Calculated properties

Q: What does PBEsol give for Pd5Cu3 (space group P4/mmm)?
A: The elastic stiffness constant C33 is 212.6 GPa, the elastic stiffness constant C44 is 101.0 GPa, the VRH Poisson's ratio is 0.361, the longitudinal sound velocity vl (polycrystalline) is 4.900 km/s, the vt (polycrystal) is 2.282 km/s and the Debye temperature from elastic constants is 322.1 K.

Q: What does PBEsol give for Be2 Hg1 Te3 (space group Imm2)?
A: The ε(0) is 12.7.

Task: estimate the r²SCAN result for RbNiO6I (space group P312) (at 1.5 GPa) (remark: doubtful).
Answer: harmonic average of the effective mass of holes over crystal directions 4.016 m_e

Task: estimate the rVV10 result for H1 S2 V1 (space group R3m).
Answer: heat of formation -0.68 eV atom⁻¹

Q: What does DD-RSH-CAM give for Cd1 Mg1 Se2 (space group I-42d)?
A: The theoretical VBM–CBM gap is 2.95 eV.

Q: What does rSCAN give for As1 Cd2 Cu2 P1 (space group P-6m2)?
A: The volume is 17.7 Å³ per atom.

Q: What does r²SCAN give for Co8NiAg (space group P3m1)?
A: The net magnetization is 1.48 Bohr magnetons per atom.

As measured, C5H6N2O5 (P-1) at ambient pressure has a volume of 9.51 Å³/atom (298 K, diffraction).
Task: estimate the rVV10 result for C5H6N2O5 (space group P-1) (at 2 GPa).
Answer: volume 8.3 Å³ per atom

Q: What does MS2 give for B2 Ba1 Pt2 (space group I4/mmm)?
A: The DOS within ~0.2 eV of EF is 0.264 states/eV per atom.

Q: What does r²SCAN give for Cd4 Se5 Te1 Zn2 (space group P3m1)?
A: The conduction-band effective mass is 0.09 m_e.

Task: estimate the PBEsol result for Ag3 Ir1 Sr4 (space group R-3m).
Answer: volume 26.3 Å³ per atom

Q: What does r2SCAN+rVV10 give for Al4 Hf4 Ni1 Pd7 (space group P-43m)?
A: The heat of formation is -0.80 eV atom⁻¹.

Measurements on AgInTe2 (I-42d) find a band gap of 0.96 eV.
Q: What does evGW0@r2SCAN give for silver indium ditelluride (space group Pmc2_1)?
A: The theoretical VBM–CBM gap is 0.47 eV.

Q: What does r²SCAN give for Co2NiCu4 (space group P1)?
A: The net magnetization is 0.58 Bohr magnetons per atom.

Q: What does HSE06 give for Br2 Cs1 H1 (space group I4/mcm) (constrained to the TlHBr2 lattice)?
A: The theoretical direct gap Eg,dir is 6.205 eV.

Q: What does PBEsol+D3(BJ) give for Li2 Mg1 S4 Sn1 (space group I-42m)?
A: The volume is 21.2 Å³ per atom.